Calculated properties

SCAN predicts that AlIrRuTi (space group F-43m) has a cell volume per atom of 14 Å^3/atom. PBEsol predicts that ordered In0.5Al0.5P (space group P3m1) has a cell volume per atom of 23 Å^3/atom. In experiments on Rh2La (Fd-3m), the volume is 18.49 Å³/atom (diffraction). PET-OMat-S (machine-learned potential) gives cubic Laves phase Rh2La a cell volume per atom of 19 Å^3/atom. When TiC (Fm-3m) is measured, the volume is 10.13 Å³/atom (diffraction). SevenNet-0 (machine-learned potential) gives rocksalt TiC (space group Fm-3m) a cell volume per atom of 10 Å^3/atom. In the lab, Li2O (Fm-3m) shows a volume of 8.26 Å³/atom (diffraction). RPBE gives Li2O (space group Fm-3m) a cell volume per atom of 9 Å^3/atom. Experiment gives Li2Se (Fm-3m) a volume of 18.05 Å³/atom (diffraction). revPBE gives antifluorite Li2Se a cell volume per atom of 19 Å^3/atom. In experiments on CaC2 (P-1) at ambient pressure, the volume is 16.32 Å³/atom (diffraction). PET-MAD-S 1.6 (machine-learned potential) predicts that CaC2 (space group I4/mmm) (pressurized to 10 GPa) has a cell volume per atom of 14 Å^3/atom. In experiments on Ti (P63/mmc), the volume is 17.66 Å³/atom (diffraction). AM05 gives omega-phase Ti a cell volume per atom of 16 Å^3/atom. GFN1-xTB (tight binding) predicts that CuAu-ordered GaAs0.5P0.5 has a cell volume per atom of 23 Å^3/atom. Experiment gives SnGaCaH (P3m1) a volume of 20.68 Å³/atom (diffraction). PET-OMAD-S (machine-learned potential) gives SnGaCaH (space group P3m1) a cell volume per atom of 19 Å^3/atom. PBEsol gives Ge2Si (space group I4_1/amd) (+3% equibiaxial strain in (001)) a cell volume per atom of 23 Å^3/atom. PET-MAD-S 1.6 (machine-learned potential) predicts that Mo2Ti (space group I4/mmm) has a cell volume per atom of 16 Å^3/atom. PET-OMAD-S (machine-learned potential) gives 2H-CoAgO2 (space group P6_3/mmc) a cell volume per atom of 11 Å^3/atom. GFN1-xTB (tight binding) gives ordered AlP0.5As0.5 (space group P3m1) (+2.4% equibiaxial strain in (0001)) a cell volume per atom of 22 Å^3/atom. As measured, NaNCO (R3m) has a volume of 13.93 Å³/atom (diffraction). PBEsol gives NaNCO (space group R3m) a cell volume per atom of 14 Å^3/atom. PBEsol gives ordered Al0.25Ga0.75N (space group P-43m) a cell volume per atom of 11 Å^3/atom.